Calculated properties

At the PET-OMAD-S+D3(BJ) (machine-learned potential) level, rock salt AgCl shows a cell volume per atom of 19.3 A^3/atom. In the lab, it shows a volume of 21.33 Å³/atom (diffraction).

At the DFT-r2SCAN level, C (Fd-3m) shows a cell volume per atom of 5.6 A^3/atom. As measured, it has a volume of 5.67 Å³/atom (283 K, diffraction).

According to DFT-PBEsol, trigonal ordered CdSe0.5Te0.5 (P3m1, No. 156) has a cell volume per atom of 31.2 A^3/atom.

According to DFT (LDA), orthorhombic Ag2Se (Cmcm, No. 63) has a cell volume per atom of 20.8 A^3/atom. In experiments on Ag2Se (P212121), the volume is 19.80 Å³/atom (diffraction).

According to DFT-PBE, triclinic TiGeSi2N4O2 (P1, No. 1) has a cell volume per atom of 13.8 A^3/atom.

According to RPBE, triclinic ZnMgHgSe3 (P1, No. 1) has a cell volume per atom of 28.5 A^3/atom.

According to PET-OMat-S (machine-learned potential), YSc3In2N6 (C2/m) has a cell volume per atom of 12.6 A^3/atom.

According to DFT-PBE, monoclinic ordered Al0.5In0.5B3P2Sb2 (Cm, No. 8) has a cell volume per atom of 17.6 A^3/atom.

According to DFT-r2SCAN, orthorhombic Al2GaAs3 (Imm2, No. 44) has a cell volume per atom of 22.8 A^3/atom.

According to SevenNet-0 (machine-learned potential), CuAu-type NiPt has a cell volume per atom of 13.4 A^3/atom.

According to DFT-PBE, cubic Co4MoV3Si4 (P-43m, No. 215) has a cell volume per atom of 13.5 A^3/atom.

At the MACE-MPA-0 (machine-learned potential) level, LiPS3 (C2/m) shows a cell volume per atom of 22.1 A^3/atom. Experiment gives it a volume of 20.67 Å³/atom (diffraction).

According to PET-MAD-S 1.6 (machine-learned potential), monoclinic ordered Al0.5In0.25Ga0.25N (Pm, No. 6) has a cell volume per atom of 11.8 A^3/atom.

At the DFT-PBEsol level, tetragonal ordered CsAuI2.5Cl0.5 (I4mm, No. 107) shows a cell volume per atom of 38.2 A^3/atom.

According to DFT (LDA), gamma-GaSe (R3m, No. 160) has a cell volume per atom of 23.7 A^3/atom. In experiments on GaSe (P63/mmc), the volume is 24.24 Å³/atom (diffraction).

At the DFT-PBE level, cubic BaZrO3 (Pm-3m) shows a cell volume per atom of 15.1 A^3/atom. In experiments on BaZrO3 (Pm-3m), the volume is 14.73 Å³/atom (diffraction).

At the MACE-MPA-0 (machine-learned potential) level, trigonal Sn2Pb2Rb2O7 (P-3, No. 147) shows a cell volume per atom of 22.9 A^3/atom.

According to PET-OMat-S (machine-learned potential), rhombohedral AlAg (R-3m, No. 166) has a cell volume per atom of 17.1 A^3/atom. In experiments on it, the volume is 17.18 Å³/atom (diffraction).

According to DFT-PBE, tetragonal TiSiO4 (I4_1md, No. 109) has a cell volume per atom of 9.4 A^3/atom.

According to DFT-PBEsol, tetragonal Ni2Pt3Co (P4/mmm, No. 123) has a cell volume per atom of 12.9 A^3/atom.

At the DFT-PBE level, hexagonal Pt2Si3 (P6_3/mmc, No. 194) shows a cell volume per atom of 16.2 A^3/atom.

According to r²SCAN+rVV10, Mg2SSe (P-4m2) has a cell volume per atom of 24.1 A^3/atom.

According to DFT-r2SCAN, orthorhombic NiCu6Ti (Pmm2, No. 25) has a cell volume per atom of 11.9 A^3/atom.

At the PBE+D3(BJ) level, Nb2O5 (P21/m) shows a cell volume per atom of 12.8 A^3/atom. In the lab, Nb2O5 (C2/c) shows a volume of 11.91 Å³/atom (diffraction).

At the MACE-MPA-0+D3(BJ) (machine-learned potential) level, rhombohedral AlScBaB2O7 (R3, No. 146) shows a cell volume per atom of 16.3 A^3/atom.

According to SevenNet-l3i5 (machine-learned potential), InGaAlP3 (Imm2) has a cell volume per atom of 22.7 A^3/atom.

At the PBE+D3(BJ) level, Hf3S2Se2Te2 (C2/m) shows a cell volume per atom of 25.5 A^3/atom.

According to DFT-PBEsol, orthorhombic ordered Ge0.5Si0.5O2 (Cmmm, No. 65) has a cell volume per atom of 8.7 A^3/atom.

At the DFT-r2SCAN level, W2C (Pbcn) shows a cell volume per atom of 12.4 A^3/atom.

According to DFT-PBE, BeMgO2 (P3m1) has a cell volume per atom of 9.6 A^3/atom.

At the DFT-PBE level, monoclinic ordered GeSn1.5Si0.5N4 (Cm, No. 8) shows a cell volume per atom of 11.6 A^3/atom.

At the DFT-PBEsol level, Pt3Pd2 (C2/m) shows a cell volume per atom of 14.8 A^3/atom.